TaNbC2 (P-6m2), -2.4% biaxial strain in the (0001) plane
functional: LDA
remark: without LO-TO splitting
ω_max(Γ): 729 1/cm

GaAlBaO3Br2 (P-62c)
functional: SevenNet-0 (machine-learned potential)
remark: without LO-TO splitting
ω_max(Γ): 808 1/cm

hexagonal close-packed iridium, -1.5% biaxial strain in the (11-20) plane
functional: GGA-PBEsol
density of states within about 0.2 eV of the Fermi energy: 1.194 states/eV per atom

In4Ga2P3Sb2As (Cm)
functional: PET-OMAD-S (machine-learned potential)
formation energy from the elements: -0.16 eV atom⁻¹

SnGeSi2N4 (I-4)
functional: MACE-MPA-0 (machine-learned potential)
remark: doubtful: it relaxed to a cell whose proportions differ from the given one's by over 8%
softest optical mode frequency at q = 0 (negative if unstable): -179.8 1/cm

Ga5P2As3 (R3m)
functional: SevenNet-0 (machine-learned potential)
formation energy from the elements: -0.38 eV atom⁻¹

Si8Ge7C (F-43m), +2% biaxial strain in the (001) plane, other dimensions held
functional: GGA-PBEsol
mean NN distance: 2.290 Å
d_min(Ge–first shell): 2.374 Å
longest center-to-vertex distance in the Ge coordination polyhedron: 2.479 Å

BiSb3SeTe5 (R3m)
functional: MACE-MPA-0+D3(BJ) (machine-learned potential)
remark: without LO-TO splitting
ω_max(Γ): 178 1/cm

rock-salt indium mononitride (Fm-3m), -1.6% uniaxial strain along [001]
functional: GGA-PBEsol
softest optical mode frequency at q = 0 (negative if unstable): 254.0 1/cm

TiSiC2 (P3m1)
functional: rev-vdW-DF2
calculated E_g (direct): 1.118 eV

NbZr2HfO8 (Cm)
functional: LDA
remark: doubtful
density of states within about 0.4 eV of the Fermi energy: 0.282 states/eV per atom

CoMnLi2P2 (P-4m2), -1% biaxial strain in the (001) plane
functional: PBE+rVV10L
volume per atom: 13.1 Å³ per atom

PbSnO3 (C2/m)
functional: GGA-PBE
calculated VBM–CBM gap: 1.33 eV
experiment: PbSnO3 (Fd-3m): band gap 2.8 eV (powder, UV-vis diffuse reflectance)

cubic lead(II) titanate (Pm-3m), started as Pm-3m
functional: r²SCAN
remark: doubtful: it includes the strain energy of another functional's geometry
formation energy from the elements: -2.56 eV atom⁻¹
experiment: PbTiO3 (P4mm): formation enthalpy -1195 kJ/mol (298 K)

W3NbS8 (Pmm2)
functional: r²SCAN
density of states within about 0.4 eV of the Fermi energy: 0.247 states/eV per atom

ScFeLa2O6 (P4/mmm)
functional: GGA-PBE
remark: doubtful
highest spin magnetic moment among all atomic sites: 2.104 Bohr magnetons

ScGaN2O8 (P-4)
functional: revPBE
formation energy from the elements: -0.73 eV atom⁻¹

cadmium tin diarsenide (P-4m2)
functional: GGA-PBE
volume per atom: 29.3 Å³ per atom

Ga2InSc2N5 (R-3m), +0.75% biaxial strain in the (0001) plane
functional: PET-MAD-S 1.6 (machine-learned potential)
volume per atom: 10.9 Å³ per atom

Mg5Co9P7 (P-6)
functional: LDA
density of states within about 0.4 eV of the Fermi energy: 0.631 states/eV per atom

NiMn3 (Pm-3m)
functional: GGA-PBEsol
remark: doubtful; without LO-TO splitting
ω_max(Γ): 268 1/cm

SnZr2Mg4SiN8 (P1)
functional: mBJ
effective mass of electrons: 0.56 m₀

ZrHf2CN2 (P-3m1), +2% uniaxial strain along [0001]
functional: GGA-PBEsol
⟨ε_⊥⟩: -0.501 %

PdNiGe2 (Pmc21), -4.5% biaxial strain in the (001) plane, other dimensions held
functional: GGA-PBEsol
density of states within about 0.2 eV of the Fermi energy: 0.269 states/eV per atom
energy difference ΔE with respect to the unstrained lattice: 67.47 meV/atom
mean in-plane stress σ_∥ (positive = tensile): -18.40 GPa